Mn3Mo (space group Immm), under biaxial strain of -0.8% in the (001) plane / PBEsol+SOC / average DOS within approximately ±0.2 eV of the Fermi level: 1.363 states/eV per atom / maximum spin magnetic moment on a single atom: 1.520 μ_B / maximum absolute local orbital moment: 0.008 μ_B
In2Al2PAs3 (space group R3m) / PBEsol / cell volume per atom: 24.7 Å³/atom
Ti3MoAl2 (space group P-3m1) / PBEsol / bulk resistivity × MFP, basal plane: 38.77 10⁻¹⁶ Ω m² / ρ0λ along c: 44.09 10⁻¹⁶ Ω m² / ν_VRH: 0.294 / polycrystalline longitudinal sound velocity: 6.795 km s⁻¹ / vt (polycrystal): 3.671 km s⁻¹ / Debye characteristic temperature from elastic data: 487.9 K
GaAl4N5 (space group I4/m) / HSE06 / calculated Eg: 4.81 eV
LaHBrI (space group R3m), under 0.5 GPa / r2SCAN0 / calculated lowest direct bandgap: 5.462 eV
MgCd2Zn2S5 (space group R3m) / PBEsol (remark: without LO-TO splitting) / highest phonon wavenumber at q = 0 (without LO–TO splitting): 383 cm⁻¹
HfSnPtSe6 (space group R3), under biaxial strain of +2.4% in the (0001) plane / r2SCAN+D3(BJ) / cell volume per atom: 25.4 Å³/atom
Al4AsSb3 (space group Pmm2) / rSCAN / calculated lowest direct bandgap: 1.165 eV
Cd4Hg2Se2TeS3 (space group C2), under 6 GPa / Stillinger-Weber (force field) / cell volume per atom: 24.9 Å³/atom
CuZrGe (space group I4/mmm) / PET-OMat-S (machine-learned potential) / bulk modulus B0: 126 GPa
InAl4PSb4 (space group R3m) / HISS / calculated lowest direct bandgap: 0.696 eV / directionally averaged hole effective mass (harmonic mean): 0.227 m_0
HfS3 (space group P21/m), +4.5% uniaxial strain along [010] / PET-OMat-S+D3(BJ) (machine-learned potential) / elastic strain energy: 16.66 meV/atom / σ_uniaxial (tensile > 0): 5.858 GPa
SiGe (space group P63mc), under biaxial strain of +1% in the (10-10) plane / LDA / lowest ω_opt(Γ) (< 0 if imaginary): 62.00 cm⁻¹
WMoRu2 (space group Cmmm) / LDA / cell volume per atom: 14.2 Å³/atom
Ba2TaO4 (space group I4/mmm), at 6 GPa / PBEsol / average DOS within approximately ±0.2 eV of the Fermi level: 0.278 states/eV per atom
Sr2MgZn (space group P4/mmm) / HISS / cell volume per atom: 34.2 Å³/atom
Ba2SnNbO6 (space group Fm-3m), with the lattice vectors of Ba2SnBiO6 / N12-SX / calculated Eg: 0.00 eV
orthorhombic ZrMo2O8, uniaxial strain ε = +1% along [001] / DD-RSH-CAM / calculated Eg: 6.44 eV
Hf2ZrSe4Te2 (space group P3m1), under 1 GPa / HSE06 / calculated Eg: 0.00 eV
Cd5Hg2S6Se (space group Imm2), uniaxial strain ε = +1% along [100] / r2SCAN (remark: without LO-TO splitting) / highest phonon wavenumber at q = 0 (without LO–TO splitting): 283 cm⁻¹
CsIrO2 (space group P-3m1) / HSE06 / bulk modulus B0: 125 GPa
NiGaGe (space group P4/nmm) / PBEsol / average DOS within approximately ±0.4 eV of the Fermi level: 0.383 states/eV per atom / highest phonon frequency at q = 0 for the cell used in the calculation: 268.7 cm⁻¹
Cd3HgS3Te (space group Pmm2) / PET-MAD-S 1.6 (machine-learned potential) / E_form: -0.62 eV per atom
MgV2O6 (space group C2/m), -0.8% biaxial strain in the (010) plane / r2SCAN (remark: without LO-TO splitting) / highest phonon wavenumber at q = 0 (without LO–TO splitting): 1017 cm⁻¹; vs expt.: unstrained MgV2O6 (monoclinic brannerite-type, C2/m): highest zone-centre phonon = 922 cm⁻¹ (powder, 300 K, Raman)